Calculated properties

crystal & symmetry & expt. & method & remark & volume [Å³ per atom] \\
\hline
Tl$_{6}$SI$_{4}$ & P4/mnc & volume = 36.69 Å³/atom (293 K, diffraction) & HSE06 & - & 40.5 \\
zinc-blende AlP & - & - & PBE & - & 20.9 \\
Mn2Mo3O8 & P63mc & volume = 11.48 Å³/atom (293 K, diffraction) & HSE06 & - & 11.4 \\
LBO (LiB$_{3}$O$_{5}$) & - & volume = 9.09 Å³/atom (98 K, diffraction) & optB86b-vdW & - & 9.0 \\
EuIn$_{2}$As$_{2}$ & P6$_{3}$/mmc & volume = 27.42 Å³/atom (90 K, diffraction) & PBE0 & - & 28.0 \\
Zr$_{2}$SnC MAX phase & - & - & r2SCAN & - & 18.1 \\
marcasite-type OsP$_{2}$ & - & volume = 14.45 Å³/atom (120 K, diffraction) & RPBE & - & 15.1 \\
α-CuGaO$_{2}$ & - & volume = 11.32 Å³/atom (diffraction) & SCAN & - & 10.9 \\
CuSe3Br & Pmna & volume = 24.80 Å³/atom (diffraction) & BLYP & it relaxed far from the starting structure & 31.5 \\
Tl$_{3}$AsSe$_{3}$ & R3m & volume = 28.50 Å³/atom (diffraction) & r2SCAN & - & 30.1 \\
RbPSe$_{6}$ & Pca2$_{1}$ & volume = 28.92 Å³/atom (293 K, diffraction) & LAK & - & 31.5 \\
BaCuSeF & P4/nmm & - & BLYP & - & 22.2 \\
α-ZrSi & Pnma & volume = 17.41 Å³/atom (diffraction) & PBEsol & - & 17.3 \\
LiSn2As2 & R-3m & - & HSE06+D3 & - & 21.8 \\
zinc-blende GaSb & F-43m & - & PBE0 & - & 28.8 \\
GdIr$_{2}$ & Fd$\bar{3}$m & volume = 17.93 Å³/atom (diffraction) & LAK & - & 18.6 \\